How well do first-principles methods describe Sr2Pb2CuFeO6 (Pmc21)?

Volume
- measured: 15.34 Å³/atom (diffraction)
- calculated, r2SCAN+U: 15.62 Å³/atom